{"compound": "BaCu₂O₂", "space_group": "I4₁/amd", "system": "ε_[100] = +1%, uniaxial", "method": "DFT (r2SCAN)", "c [Å]": 10.02, "crystal density [g/cm³]": 5.941, "average nearest-neighbour interatomic distance [Å]": 1.989, "min. Ba–1NN distance [Å]": 2.612, "longest center-to-vertex distance in the Ba coordination polyhedron [Å]": 2.894, "mean strain normal to the load axis [%]": -0.247, "observed": "unstrained BaCu2O2 (I41/amd): a = 5.722, c = 10.064 Å (diffraction)"}
{"compound": "Pd8SeS", "space_group": "P-4", "system": "-1.6% uniaxial strain along [100]", "method": "DFT (r2SCAN)", "c [Å]": 5.713, "crystal density [g/cm³]": 10.42, "average nearest-neighbour interatomic distance [Å]": 2.400, "min. Se–1NN distance [Å]": 2.438, "longest center-to-vertex distance in the Se coordination polyhedron [Å]": 2.558, "mean strain normal to the load axis [%]": 0.626}